Calculated properties

crystal	symmetry	method	result	expt.
IrTiNa$_2$O$_6$	P2$_1$/c, no. 14	r2SCAN+U	volume per atom 11 A^3/atom	-
Mn$_3$SeS$_2$	Immm, no. 71	DFT (r2SCAN)	volume per atom 18 A^3/atom	-
tetrataenite (NiFe)	-	DFT (PBE)	volume per atom 11 A^3/atom	volume 11.49 Å³/atom (diffraction)
SiH$_3$I	P2$_1$/c, no. 14	r2SCAN+rVV10	magnetization M 0.0 μB/atom	-